Computed values

We ran DFT-PBEsol on Cd3Se2Te [P3m1] (P3m1 ordered phase, 17% dissimilar pairs) (remark: doubtful: the gap is so narrow that the bands may be crossed or inverted) and found that its calculated smallest direct gap is 0.023 eV.
When 2H-ScCuO2 [P63/mmc] (+1.2% biaxial strain in the (10-10) plane) is calculated with DFT-r2SCAN, the calculated smallest direct gap is 2.559 eV. Experimentally, unstrained ScCuO2 (3-layer polytype, R-3m) has an optical gap of 3.88 eV (powder, UV-vis absorption spectra).